DFT results

SevenNet-0 (machine-learned potential) gives nickel cobalt silicide (NiCoSi) (space group F-43m, No. 216) a formation energy of -0.11 eV per atom.
DFT (PBEsol) predicts that Cs2Tl2BrCl5 (space group I4mm, No. 107) (-3.6% strain applied along the [100] axis) has a volume of 34.3 Å³ per atom.
DFT-LDA predicts that lonsdaleite Ge (under biaxial strain of +1.2% in the (0001) plane) has an energy relative to the unstrained cell of 3.429 meV/atom and a mean in-plane stress, positive in tension of 2.088 GPa.
DFT (PBEsol) predicts that CoNb2O6 (space group P42/mnm) has a largest spin moment on one atom of 2.518 μB.
r2SCAN meta-GGA predicts that intermetallic MgGdGa (space group P-62m, No. 189) has a volume of 23.0 Å³ per atom.
MS2 predicts that indium gallium aluminum arsenide (InGaAlAs3) (space group Imm2, No. 44) has a hole mass (harmonic mean over directions) of 0.149 m_e.
r2SCAN meta-GGA predicts that BeZn3S4 (space group P3m1) (+1% biaxial strain in the (11-20) plane) has a hole mass (harmonic mean over directions) of 0.568 m_e, an energy relative to the unstrained cell of 1.681 meV/atom and a mean in-plane stress, positive in tension of 1.556 GPa.
PBE+D3(BJ) gives NbWS3Se (space group P3m1, No. 156) a density of states within about 0.2 eV of the Fermi level of 0.454 states/eV per atom.
DFT (PBEsol) predicts that tin oxide (SnO2) (space group C2, No. 5) (under biaxial strain of -1% in the (001) plane) has a calculated band gap of 2.30 eV. When unstrained SnO2 (P42/mnm) is measured, the band gap is 3.5 eV (approximate).
DFT (PBE) predicts that cadmium sulfide (CdS) (space group P63mc, No. 186) (lattice fixed to that of CdSe) has a lowest optical phonon at the zone centre (negative if imaginary) of 49.70 cm⁻¹.
CHGNet 0.3.0 (machine-learned potential) predicts that Pb3Hg3Sb2WO14 (space group P321) has a volume of 18.1 Å³ per atom.
optB88-vdW gives hcp Pt a volume of 15.9 Å³ per atom. As measured, Pt (Fm-3m) has a volume of 15.09 Å³/atom (diffraction).
DFT (PBEsol) gives lithium barium phosphide (LiBaP) (space group P-6m2, No. 187) a calculated band gap of 0.56 eV.
r2SCAN meta-GGA predicts that Pt3NiGeSi3 (space group Pm, No. 6) (+2% strain applied along the [001] axis) has a volume of 14.8 Å³ per atom.
DFT (PBE) predicts that manganese nickel nitride (Mn2Ni2N) (space group Cmmm, No. 65) has a magnetic moment of 1.24 μB per atom.
HSE06@PBE predicts that a two-dimensional crystal of BN has an electron affinity of 0.99 eV.
DFT-LDA predicts that TiWCN (space group P3m1, No. 156) (-3% strain along [0001], no Poisson relaxation) has a magnetic moment of 0.00 μB per atom.
rVV10 predicts that CoAl (space group P-3m1) has a density of states within about 0.2 eV of the Fermi level of 0.858 states/eV per atom, a spin polarisation near the Fermi level of -47.25 % and a largest spin moment on one atom of 1.751 μB.
PBE+U gives MnZnSi2O6 (space group C2/c, No. 15) a lattice constant a of 10.02 Å, a lattice constant b of 9.542 Å, a lattice constant c of 5.430 Å and a β of the conventional cell of 111.5 °.
DFT (PBE) predicts that intermetallic TaNi9Al2 (space group P4/mmm, No. 123) has a largest spin moment on one atom of 0.090 μB.
PBE+D3(BJ) gives tin copper oxide (SnCuO2) (space group P4mm, No. 99) a bulk modulus of 39 GPa.
r2SCAN meta-GGA predicts that intermetallic Mn2PtNi5 (space group P4/mmm, No. 123) has a magnetic moment of 1.35 μB per atom.
DFT (PBE) gives Hg2AsCl (space group R3m, No. 160) a lattice constant a of 4.544 Å, a lattice constant c of 21.70 Å, a density of 6.566 g/cm³ and a mean distance to the nearest neighbour of 2.669 Å.
PBE0@PBE predicts that lead cadmium arsenide (Pb2CdAs2) (space group Cmc21, No. 36) (+3% [100]/[001] shear strain) has a calculated smallest direct gap of 1.277 eV.
HSE06 hybrid DFT predicts that Sn2Sb2Te5 (space group P-1, No. 2) (ordering with P-1 symmetry, 50% of pairs unlike) has a calculated band gap of 0.28 eV.
DFT (PBE) predicts that In2AlGaSb4 (space group Pm) has a mean distance from the Sb site to its first shell of neighbours of 2.772 Å.
GFN1-xTB (tight binding) predicts that SiSn (space group Fm-3m, No. 225) (under biaxial strain of +1.5% in the (001) plane) has a volume of 20.2 Å³ per atom.
DFT (PBEsol) gives potassium lanthanum hafnium oxide (KLaHf2O6) (space group Amm2, No. 38) a lowest optical phonon at the zone centre (negative if imaginary) of -27.33 cm⁻¹.
DFT (PBE) predicts that intermetallic Co2CuAl2 (space group R-3m, No. 166) (-3.6% (0001) biaxial strain, out-of-plane dimension fixed) has a mean distance to the nearest neighbour of 2.443 Å and a longest distance from Co to its first shell of neighbours of 2.588 Å.
PET-OMat-S (machine-learned potential) predicts that InGaSbAs (space group R3m, No. 160) has a volume of 29.8 Å³ per atom.
DFT (PBE) gives intermetallic LiAg2 (space group P-62m, No. 189) (-3.6% strain applied along the [1-100] axis) a lattice constant a of 7.585 Å, a lattice constant c of 2.901 Å, a density of 7.489 g/cm³, a mean distance to the nearest neighbour of 2.679 Å, a shortest distance from Ag to its first shell of neighbours of 2.636 Å and a longest distance from Ag to its first shell of neighbours of 2.994 Å.
DFT (PBE) gives GeSiN2O (space group Cm, No. 8) a calculated smallest direct gap of 3.409 eV.